At the HSE06 level, ordered Mg₀.₇₅Cd₀.₂₅F₂ (C2/m, #12) (on the lattice of Mg3ZnF8) shows a calculated band gap of 7.73 eV.
According to PBE, Tl2SiBrI5 (I4mm) has a formation energy of -0.70 eV per atom.
According to SevenNet-l3i5 (machine-learned potential), YSi₂TaO₈ (I4̄m2, #119) (-2% uniaxial strain along [100]) has an energy relative to the unstrained cell of 5.027 meV/atom and a uniaxial stress, positive in tension of -7.274 GPa.
According to GW (G₀W₀@PBE), Tl₃AsS₃ (R3m, #160) (+2.25% shear strain between [0001] and [11-20]) has a calculated band gap of 1.28 eV.
According to GFN1-xTB (tight binding), cubic GaAs has a bulk modulus of 56 GPa. Experimentally, it has a bulk modulus of 75.5 GPa (300 K, adiabatic).
At the LDA level, LiRuSc₂ (Fm3̄m, #225) shows a calculated band gap of 0.00 eV.
According to PBE+D3(BJ), B₂AsSb (P4̄m2, #115) has a volume of 15.7 Å³ per atom.
At the rev-vdW-DF2 level, Pb₂SbTaO₆ (Pmm2, #25) shows a lattice constant a of 3.961 Å, a lattice constant b of 8.037 Å, a lattice constant c of 5.110 Å, a density of 8.299 g/cm³ and a mean distance to the nearest neighbour of 2.068 Å.
According to PBE, Sr₂GaTaO₆ (I4/m, #87) (+1% biaxial strain in the (001) plane, other dimensions held) has a lowest optical phonon at the zone centre (negative if imaginary) of -46.14 cm⁻¹, a mean electronic relative permittivity of 4.541, a long-wavelength refractive index (mean over directions) of 2.131 and a birefringence (extraordinary less ordinary index) of 0.010.
At the LDA level, TaAsCl (P6̄m2, #187) shows a formation energy of -0.59 eV per atom.
At the r2SCAN0 level, La₂PbHfO₆ (R3̄, #148) shows a calculated band gap of 4.31 eV.
At the PBE level, a 2D slab of InBr shows an electron effective mass of 0.29 electron masses.
At the PBE0 level, AlB3N4 (P-6m2) shows a calculated smallest direct gap of 4.385 eV.
At the PBEsol level, a 2D slab of GeBi₂S₂Te₂ (remark: doubtful) shows an electron affinity of 5.21 eV.
According to HSE06, YAl₃B₂N₆ (P3m1, #156) (on the lattice of InAl3B2N6) has a calculated band gap of 3.52 eV.
At the PBE+D3(BJ) level, AuBiO2 (P4mm) shows a density of states at the Fermi level of 0.127 states/eV per atom.
At the PBE0@PBE level, ordered Ge₀.₇₅Si₀.₂₅O₂ (P2, #3) (+1% biaxial strain in the (001) plane) shows a calculated smallest direct gap of 5.102 eV.
At the PBE level, GaAlO3 (R3) (+2.25% biaxial strain in the (0001) plane) shows a strain normal to the (0001) plane of -1.050 %.
According to GFN1-xTB (tight binding), 2H-SiC (-1.5% uniaxial strain along [11-20]) (remark: without LO-TO splitting) has a highest zone-center phonon of 716 cm⁻¹. As measured, unstrained SiC (3-layer polytype, F-43m) has a highest zone-centre phonon of 795 cm⁻¹ (Raman).
According to PBE0, NaBrF (I4/mmm, #139) (at 4.5 GPa) has a calculated smallest direct gap of 2.950 eV.
At the PBEsol level, TaN (P6₃/mmc, #194) shows an elastic constant C33 of 819.5 GPa and an elastic constant C44 of 267.2 GPa.
According to PBEsol, AuSn3 (Pm-3m) (remark: without LO-TO splitting) has a highest zone-center phonon of 130 cm⁻¹.
According to RPBE+U, TiSiO4 (Cmmm) has a calculated band gap of 1.62 eV.
According to PET-OMat-S (machine-learned potential), Ag₆SiMoO₈ (R3, #146) (+2.25% biaxial strain in the (10-10) plane) has an energy relative to the unstrained cell of 2.716 meV/atom and a mean in-plane stress, positive in tension of 1.179 GPa.
According to rev-vdW-DF2, a 2D slab of ordered GeS₀.₅Se₀.₅ (+2% biaxial strain in its plane) has an electron affinity of 3.60 eV.
At the PBE+U level, K₂CoNiF₆ (Fm3̄m, #225) shows a formation energy of -2.68 eV per atom.
At the PBE level, Ca₂TiSnO₆ (P4/mmm, #123) (remark: doubtful) shows an electron effective mass of 0.67 electron masses.
At the TASK level, CdCl2-type NiCl₂ (-2% biaxial strain in the (0001) plane) shows a calculated band gap of 2.26 eV. When unstrained NiCl2 (R-3m) is measured, the band gap is 4.7 eV (single crystal, 100 K, photoconductivity).
At the RPBE+D3 level, K4BePAs (R3m) (+1.12% shear strain between [1-100] and [0001]) shows an electron effective mass of 0.30 electron masses.
According to HSE06@PBE, LaY₂LuO₆ (P3m1, #156) (+1.5% uniaxial strain along [0001]) has a calculated smallest direct gap of 6.021 eV.
At the PBEsol level, HfZrSnSiO₈ (Pmmm, #47) (+2.25% shear strain between [010] and [100]) shows a mean distance to the nearest neighbour of 1.962 Å, a shortest distance from Zr to its first shell of neighbours of 2.039 Å and a longest distance from Zr to its first shell of neighbours of 2.141 Å.
According to r2SCAN, Hf₅ZrCN₅ (Cm, #8) has a density of states within about 0.4 eV of the Fermi level of 0.274 states/eV per atom.